First-principles data

| formula | symmetry | case | method | computed band gap [eV] | experimental value |
|---|---|---|---|---|---|
| ordered Ga1.5Al0.5O3 | No. 8 | +1.6% biaxial strain parallel to (001), zero out-of-plane strain | HSE06@PBE | 4.26 | Ga1.5Al0.5O3 (alloy, monoclinic beta, C2/m): band gap 5.15 eV (film, XPS energy loss onset) |
| Ga5AlN6 | No. 8 | - | HSE06@PBE | 3.56 | - |